Computed values

r²SCAN+rVV10 gives the (110) surface of LaPtGe in I41md (4.6 Å film) (remark: doubtful: it includes the strain energy of another functional's geometry) a surface energy γ of 1.24 J m⁻². PET-OMAD-S (machine-learned potential) gives Pd6Si2Ge in P-6 a G_VRH of 56.70 GPa, a polycrystalline Young's modulus (Hill) of 154.0 GPa, a highest Γ-point phonon frequency of the simulation cell of 373.1 cm⁻¹, an alloy formation enthalpy from the P-62m parent compounds Pd2Ge and Pd2Si of -11.85 meV/atom, a VRH Poisson's ratio of 0.358 and a longitudinal wave velocity of the polycrystalline aggregate of 5.062 km s⁻¹. GGA-PBEsol predicts that In substituting for Ge (site 1 of 3) in PdPtGe in P1 (1 in 9) has a substitutional energy of 0.41 eV. PBEsol+D3(BJ) gives dhcp aluminium (0001) (16.5 Å film) a density of states within about 0.2 eV of the Fermi energy of 0.418 states/eV per atom. GGA-PBE predicts that CoAg in P-6m2 has an E_form of 0.44 eV atom⁻¹. GGA-PBE predicts that an Al atom occupying a Si lattice site (site 2 of 2) in ordered Ge0.25Si0.75O2 in Cmmm (1 in 6) has a substitutional energy of 0.69 eV. PBE+D3(BJ) gives trigonal tellurium (0001) (6.0 Å film) (remark: doubtful: it includes the strain energy of another functional's geometry) a surface energy γ of 0.46 J m⁻². GGA-PBE predicts that B1 zirconium mononitride (001) (9.1 Å film) has a work function Φ of 2.12 eV. Experimentally, ZrN (Fm-3m) has a work function of 3.9 eV. HSE06@PBE predicts that 6H-zinc(II) sulfide has a calculated direct gap Eg,dir of 3.433 eV. In the lab, it shows a band gap of 3.84 eV (6H). GGA-PBEsol gives a neutral Zn-on-Cu antisite in CuZnS2 in P3m1 (under +2% of biaxial strain in the (0001) plane, 36-atom cell, from the pure elements) an E_form of -1.28 eV. PBE0 gives a H atom occupying an O lattice site in zinc chromite (ZnCr2O4) in I4_1/amd (1 in 16) a calculated highest occupied to lowest unoccupied eigenvalue gap of 2.098 eV, a total spin moment per cell of 1 μ_B and a maximum atom-resolved spin moment of 3.422 μ_B. r²SCAN predicts that Cs2MnH6 in Fm-3m has a maximum atom-resolved spin moment of 3.086 μ_B. GGA-PBEsol predicts that neutral antisite Co on the Ni sublattice in Ru2CoNiAl4 in R-3m (32-atom cell, from the pure elements) has an E_form of 0.28 eV. GGA-PBE predicts that ScAg2 (100) in I4/mmm (7.1 Å film) has a surface energy γ of 1.36 J m⁻². r²SCAN gives an atomically thin sheet of 1T-titanium(IV) telluride (5 layers) a work function Φ of 4.97 eV. Experimentally, TiTe2 (1T-CdI2 type, P-3m1) has a work function of 5.5 eV ((001) face, very-low-energy electron diffraction). GGA-PBEsol gives CoAg2Cu in P4mm a V/N of 13.8 A^3/atom.